Computed values

Crystal	Space group	Case	Method	Remark	Maximum zone-center phonon frequency (no LO-TO splitting) [1/cm]	observed
CaClI	#12	at 1 GPa	HSE06+D3	without LO-TO splitting	247	-
Sr5Sb2OTe	#123	-	r2SCAN	without LO-TO splitting	318	-
Sr2LiO2Br	R-3m	-	r2SCAN+D4	without LO-TO splitting	817	-
delta1-MoN	-	-	LDA	without LO-TO splitting	524	-
SrPd2P2	#123	-	PBEsol	without LO-TO splitting	313	-
EuFeGe3	#107	-	PBEsol	without LO-TO splitting	332	-
ZrIrCoAl	#216	-	vdW-DF2	without LO-TO splitting	245	-
IrRhPt10	#139	(001) plane strained biaxially by +3%, remaining dimensions unchanged	r2SCAN	without LO-TO splitting	177	-
ZrTaSnSe6	#156	-	r2SCAN+D3(BJ)	without LO-TO splitting	276	-
GaAl3Sb3As	#160	-	MACE-MPA-0 (machine-learned potential)	without LO-TO splitting	321	-
Mg2CdZnS4	#121	-	PBEsol	without LO-TO splitting	347	-
PtIr2	P-3m1	-	r2SCAN	without LO-TO splitting	186	-
Ag2Au	#139	in the unit cell of Pd2Au	HSE06	without LO-TO splitting	189	-
CuInSe2	#156	-	LDA	without LO-TO splitting	233	CuInSe2 (I-42d): highest zone-centre phonon 212 cm⁻¹ (unpolarised far-infrared reflectivity)
MgIn2Se4	#121	-	r2SCAN	without LO-TO splitting	282	-
Ca2PdAu	Fm-3m	+0.5% biaxial strain in the (110) plane	PET-OMat-S (machine-learned potential)	without LO-TO splitting	202	-
HfTaAl2	#65	in the unit cell of TiTaAl2	r2SCAN	without LO-TO splitting	362	-
Nb6PtSn	#200	-	PBEsol	without LO-TO splitting	231	-
Sc2HfO5	#63	-	PET-MAD-S 1.6 (machine-learned potential)	without LO-TO splitting	740	-
L12 Fe3Ga	Pm-3m	+2% biaxial strain in the (001) plane	HSE06	without LO-TO splitting	295	-
Ba2ScRuO6	Fm-3m	-	r2SCAN	not the ground state; without LO-TO splitting	758	-
RuWO5	#107	-	HSE06	doubtful; without LO-TO splitting	1030	-
InTaO4	Cmmm	-	r2SCAN+D3(BJ)-ATM	without LO-TO splitting	817	InTaO4 (P2/c): highest zone-centre phonon 829 cm⁻¹ (powder, Raman scattering)
TiAs	#187	(0001) plane strained biaxially by -3%, remaining dimensions unchanged	r2SCAN	without LO-TO splitting	291	-
Mn2OsSi	Pmmm	-1.2% biaxial strain in the (100) plane	MACE-MPA-0 (machine-learned potential)	without LO-TO splitting	335	-
Heusler TiCu2Al	-	(001) biaxial strain, ε = +1.6%	optB88-vdW	without LO-TO splitting	285	-
Ir2CoNi	#119	-	PBEsol	without LO-TO splitting	257	-
Hf4Te3Se	#5	-	r2SCAN	without LO-TO splitting	208	-
Ce2TeH4	#166	-	PBEsol	without LO-TO splitting	1093	-
NbZrTa2Si2	#107	-	PET-OMAD-S (machine-learned potential)	without LO-TO splitting	380	-
cinnabar (HgS)	#154	strained +2.25% in shear between [0001] and [1-100]	rVV10	without LO-TO splitting	314	unstrained HgS (cinnabar, P3121): highest zone-centre phonon 347.6 cm⁻¹ (powder, Raman spectroscopy)
Ir2Rh	#71	-	SevenNet-l3i5 (machine-learned potential)	without LO-TO splitting	171	-